Calculated properties

When Ta₄Ti₄Se₃S [I4mm] is calculated with LDA, the N(E) within ~0.4 eV of EF is 0.607 states/eV per atom.

When MnHgSeTe [P3m1] is calculated with HSE06 (remark: not the ground state; doubtful: it includes the strain energy of another functional's geometry), the formation energy per atom is -0.57 eV atom⁻¹.

When BN [Fmm2] is calculated with r2SCAN+rVV10 (remark: without LO-TO splitting), the ω_max(Γ) is 1373 1/cm. As measured, BN (hexagonal, AA' stacking, P63/mmc) has a highest zone-centre phonon of 1366 cm⁻¹ (Raman spectroscopy).

When orthorhombic perovskite lanthanum scandate (-1.2% strain applied along the [010] axis) is calculated with PET-MAD-S 1.6 (machine-learned potential), the strain energy is 1.296 meV atom⁻¹ and the uniaxial normal stress (compression negative) is -2.580 GPa.

We ran PBEsol on InGaZnSc [Pmmm] and found that its formation energy per atom is -0.42 eV atom⁻¹.

When Ti2N [P-3m1] is calculated with LDA, the atomic volume is 11.8 Å3/atom. Measurements on Ti2N (I41/amd) find a volume of 12.58 Å³/atom (diffraction).

We ran B1WC on K2ThSnSe4 [P2/m] and found that its calculated band gap is 1.98 eV.

When aluminum [Fm3̄m] (-1.2% strain applied along the [111] axis) is calculated with PBEsol, the ρλ figure of merit for basal-plane transport is 4.870 10⁻¹⁶ Ω m², the ρλ along the c-axis is 5.152 10⁻¹⁶ Ω m², the strain energy is 0.920 meV atom⁻¹ and the uniaxial normal stress (compression negative) is -1.323 GPa.

We ran HSE06+D3 on Ir2SeSF2 [Pm] and found that its atomic volume is 16.7 Å3/atom.

When MnRh [Pm-3m] is calculated with MS2, the N(E) within ~0.2 eV of EF is 0.674 states/eV per atom, the average electron speed at the Fermi level is 4.520 10⁵ m/s, the spin polarisation near the Fermi level is 79.32 % and the max. atomic spin moment ms is 3.501 Bohr magnetons. Measurements on MnRh (tetragonal CuAu (L1_0) type, P4/mmm) find an ordered moment of 2.3 μB (for Mn, 77 K, neutron diffraction).

When Al₄GaN₅ [Immm] (at a pressure of 9 GPa) is calculated with r2SCAN, the atomic volume is 8.2 Å3/atom.

When CuCa [Cmcm] is calculated with WC, the N(E) within ~0.2 eV of EF is 0.538 states/eV per atom and the average electron speed at the Fermi level is 5.440 10⁵ m/s.

We ran r2SCAN on SnInSb [P3m1] and found that its lowest Γ-point phonon frequency excluding acoustic modes (imaginary reported as negative) is 75.89 1/cm.

When Al₅Cu [Pmmm] is calculated with PBEsol, the lowest Γ-point phonon frequency excluding acoustic modes (imaginary reported as negative) is 97.58 1/cm, the electron-phonon interaction constant lambda is 0.455 and the 300 K electron mean free path is 14.69 nm.

We ran HSE06 on SnPb₄S₃Se₂ [Imm2] (-1% biaxial strain parallel to (100)) and found that its atomic volume is 27.0 Å3/atom.

When SnCa₃F₂ [Cmcm] (+0.8% biaxial strain parallel to (001)) is calculated with PET-MAD-S 1.6 (machine-learned potential), the strain energy is 0.792 meV atom⁻¹ and the direction-averaged in-plane stress σip (positive for tension) is 0.649 GPa.

We ran PBEsol on Ag₂CuScY₂O₆ [C2] and found that its average high-frequency dielectric constant is 5.444 and its mean long-wavelength refractive index is 2.333.

When zinc-blende cobalt mononitride (-4.5% strain applied along the [110] axis) is calculated with LDA (remark: without LO-TO splitting), the ω_max(Γ) is 681 1/cm.

We ran WC on Al₂CuSi [P6₃/mmc] and found that its N(E) within ~0.2 eV of EF is 0.405 states/eV per atom.

When Al₂GaBSb₄ [Pmm2] is calculated with PET-OMat-S (machine-learned potential), the lowest Γ-point phonon frequency excluding acoustic modes (imaginary reported as negative) is 48.48 1/cm, the orientation-averaged phonon thermal conductivity at room temperature is 20.63 W m⁻¹ K⁻¹ and the average κL at room temperature (isotopically pure) is 21.05 W m⁻¹ K⁻¹.

When RbLi2YCl6 [R-3] is calculated with WC (remark: doubtful), the reciprocal of the direction-averaged inverse hole effective mass is 1.623 m0.

We ran r2SCAN on GaAl₂LaN₄ [Pmm2] and found that its reciprocal of the direction-averaged inverse hole effective mass is 0.999 m0.

When HgZrS₂ [R3̄m] is calculated with r2SCAN, the calculated band gap is 0.39 eV.

When CuBa₂O₂F [R3̄m] is calculated with PBEsol (remark: doubtful), the reciprocal of the direction-averaged inverse hole effective mass is 5.095 m0.

We ran r2SCAN on CsInC2S6 [R-3] and found that its atomic volume is 26.9 Å3/atom.

We ran rVV10 on Zr₂HfS₃Se₃ [P3m1] and found that its average electron effective mass is 0.60 m0.

We ran HSE06+D3 on Al₄Te₂SeS [R3m] and found that its theoretical density is 3.589 g/cc, its avg. NN distance rNN is 2.513 Å, its a is 3.861 Å, its lattice parameter c is 50.98 Å and its mean bond length between the Al site and its 4 nearest neighbours is 2.535 Å.

We ran LDA on FrGaTe2 [P63/mmc] and found that its atomic volume is 32.6 Å3/atom.

When GaCa₃O [Pm3̄m] is calculated with r2SCAN, the a is 4.774 Å, the theoretical density is 3.144 g/cc and the avg. NN distance rNN is 2.585 Å.

When In₆P₄AsSb [P3m1] is calculated with PET-OMAD-S (machine-learned potential) (remark: without LO-TO splitting), the ω_max(Γ) is 317 1/cm.

When Pt5Au [P4/mmm] (+2.4% biaxial strain in the (001) plane) is calculated with PBEsol, the lowest Γ-point phonon frequency excluding acoustic modes (imaginary reported as negative) is 53.61 1/cm.

We ran SCAN0 on MgLiKTe₂ [P3m1] and found that its calculated smallest direct gap is 3.641 eV.